Computed values

compound  space group  system  theory  calculated smallest valence-to-conduction band gap at the same k-point [eV]  measured
In2Ga2AlSb5  R3m  (11-20) surface, 6.8 Å film  BLYP  0.559  -
(10-10) NiAs-type magnesium telluride surface  -  film 7.3 angstroms in thickness  HSEsol  2.559  bulk MgTe (F-43m): band gap 3.5 eV (quoted in the Experimental column of Table 1)
scheelite-type yttrium orthoarsenate  -  -  r2SCAN  4.757  -
(11-20) Na2TaNbO6 surface  R-3  film 5.5 angstroms in thickness  PBE  3.494  -
SnGeSeTe  P21/m  sheet, 2-layer-thick film  LDA  0.926  -
(010) β-gallium sesquiselenide surface  Cc  film 17.5 angstroms in thickness  HSE06@PBE  2.156  bulk Ga2Se3 (β, Cc): band gap 1.98 eV (300 K, electrical)
(010) LaCu2InO4 surface  C2/m  film 5.5 angstroms in thickness  r2SCAN  1.376  -
CdI2-type platinic oxide  -  sheet, 4-layer-thick film  PBE0@PBE  4.234  -